Computed values

formula	space group	case	theory	energy of formation ΔE_f at the BEEF-vdW level [eV per atom]	BEEF-vdW ensemble standard deviation of the formation energy [eV per atom]	spread in the energy relative to the mixture of competing phases [meV per atom]	ensemble probability of stability against decomposition into its competing phases [%]	expt.
Bi2GeTe4	R-3m	compare: mixture	BEEF-vdW	-0.194	0.053	25	50	formation enthalpy -149.8 kJ/mol (powder, 298 K, EMF of concentration cells)